DFT results

formula  symmetry  system  functional  remark  result  experiment
Ga4AlN3P2  R3m  -  PBEsol  -  elastic constant C33 281.1 GPa; elastic constant C44 58.29 GPa  -
FeB-type hafnium monosilicide  #62  -  SevenNet-l3i5 (machine-learned potential)  -  atomic volume 17.2 Å³/atom  volume = 16.97 Å³/atom (diffraction)
anatase titanium dioxide  -  point defect N(O), biaxial ε∥ = +2.4% on (001), 25% N  PBE  -  net spin magnetisation per cell 1 μB  -
trigonal vanadium diselenide (VSe2)  #164  2D sheet, N = 5 layers  rev-vdW-DF2  -  DOS within ~0.2 eV of EF 0.799 states/eV per atom  -
tetragonal yttrium nickel borocarbide (YNi2B2C)  #139  (100) face, film thickness 3.5 Å  r²SCAN  doubtful: it includes the strain energy of another functional's geometry  E_surf 2.30 J/m^2  -
monoclinic AlY3O6  #8  (010) face, film thickness 3.5 Å  revPBE  -  calculated lowest direct bandgap 3.264 eV  -
ZnAl3C3  R3m  (11-20) surface, 5.1 Å film  LDA  -  work function Φ 4.29 eV  -
triclinic WMoCuLi2O8  #1  -  PET-OMat-S (machine-learned potential)  -  compression modulus 79 GPa  -
orthorhombic PtZrSi2  #31  point defect As(Si) (next to 4 Pt, 3 Si and 3 Zr), doped with 12.5% arsenic  LDA  -  lattice constant a 4.119 Å; lattice constant b 5.716 Å; unit-cell parameter c 5.344 Å; ⟨dNN⟩ (dopant site, 10-fold coordination) 2.767 Å; per-atom volume change ΔV/V0 2.918 %  -
Si4Ge3C  P-43m  -  WC  -  DOS within ~0.4 eV of EF 0.106 states/eV per atom  -
tetragonal IrNi3Ge2Si2  #107  point defect Ir(Ni)^× (next to 4 Ge and 2 Si), 32-atom supercell, referenced to the pure elements  PBE  -  defect formation energy 0.12 eV  -
D022 vanadium trialuminide  -  (100) face, film thickness 7.5 Å  r²SCAN  doubtful: it includes the strain energy of another functional's geometry  E_surf 2.03 J/m^2  -